Simulation summary

## Si2CGe (space group P3m1)
MS2 results
DOS within ~0.2 eV of EF: 0.213 states/eV per atom
mean Fermi speed: 5.181 10⁵ m/s

## In4PNAs2 (space group Pm)
DFT-PBE results
DOS within ~0.4 eV of EF: 0.142 states/eV per atom

## AlGa3N2AsP (space group Cm)
PET-OMat-S (machine-learned potential) results
ΔEf: -0.31 eV per atom

## Cu2Co (space group I4/mmm), (110)-oriented surface, film 8.7 angstroms in thickness
DFT-PBEsol results
DOS within ~0.2 eV of EF: 0.883 states/eV per atom
spin polarisation in the vicinity of the Fermi level: -70.51 %
highest spin moment of any atom: 1.760 μB

## ZrTi2CN2 (space group P3m1), (11-20)-oriented surface, film 6.2 angstroms in thickness
DFT-PBEsol results
surface energy per unit area: 3.05 J m-2

## TiAl (space group P-6m2)
DFT-PBE results
V/N: 16.7 Å³/atom

## Zr10Sn7 (space group P-31m)
DFT-PBEsol results
DOS within ~0.4 eV of EF: 0.659 states/eV per atom

## BiSrO2Cl (space group Cmcm)
DFT-r2SCAN results
remark: doubtful: it includes the strain energy of another functional's geometry
ΔEf: -2.22 eV per atom

## ScRu (space group R-3m), neutral Ru-on-Sc antisite, under +2% of biaxial strain in the (111) plane, 32-atom cell, Sc-rich
DFT-PBEsol results
E_form: 2.46 eV

## ilmenite-type zinc tin trioxide (space group R-3), Cd_Zn, 1/8 substitution
HSE06@PBE results
theoretical largest energy gap near the Fermi level: 3.119 eV
theoretical occupied-unoccupied gap: 3.119 eV
experiment: undoped ZnSnO3 (R-3): optical gap 3.7 eV (at an unstated temperature, by optical absorption)

## Nb2O5 (space group Pmmn)
MACE-MPA-0+D3(BJ) (machine-learned potential) results
ΔEf: -2.70 eV per atom
experiment: Nb2O5 (phase not stated): formation enthalpy -1940 kJ/mol, or -2.87 eV/atom (298 K)

## Hf3ZrSe8 (space group P2/m), sheet, 1 layer
HSE06@PBE results
theoretical minimum direct band gap: 1.277 eV

## Mg4GaBi (space group R-3m), (11-20) surface, 7.0 Å film
DFT-PBEsol results
DOS within ~0.2 eV of EF: 0.500 states/eV per atom

## AgLi5Cl6 (space group P-3m1), Se_Cl (site 2 of 3), 1/24 substitution
DFT-PBEsol results
a: 3.622 Å
c-axis lattice parameter: 18.05 Å
average bond length at the dopant site (6 nearest neighbors): 2.618 Å
volume change per atom: 0.865 %

## SnTiSe4 (space group Imma), (110)-oriented surface, film 7.8 angstroms in thickness
DFT-PBEsol results
EA: 5.46 eV

## V2TaMoO8 (space group Cm)
DFT-r2SCAN results
magnetic moment: 0.42 μB/atom

## ordered Hf0.25Zr0.75O2 (space group I-42m), Ta_Zr (site 1 of 2), 1/12 substitution
r2SCAN+D3(BJ) results
remark: doubtful: differences from other cells or methods may come from unequal k-meshes, smearings or other settings
highest spin moment of any atom: 0.374 μB

## BN, (110) film, about 9 Å thick, with Al for the outermost B
DFT-r2SCAN results
EA: 2.43 eV

## Nb6AsP5 (space group C2), Ti_Nb (site 4 of 4), 1/30 substitution
r2SCAN+D3(BJ) results
substitution energy E_sub: -0.20 eV

## GaB3As4 (space group P-43m)
DFT-r2SCAN results
CBM effective mass: 0.26 m_e

## Y2Sc3AlN6 (space group Cm)
DFT-PBEsol results
average bond length from Y to its 6 closest atoms: 2.362 Å

## GaNbO4 (space group C2/m), (100) surface, 17.9 Å film
HSE06@PBE results
EA: 3.57 eV

## ordered InSb0.5As0.5 (space group P-4m2), (100)-oriented surface, film 15.9 angstroms in thickness
DFT-PBE results
EA: 4.34 eV

## MoHfW2Se8 (space group P1)
rev-vdW-DF2 results
enthalpy of mixing ΔH_mix from the Cm end members WMoSe4 and WHfSe4: 26.74 meV atom⁻¹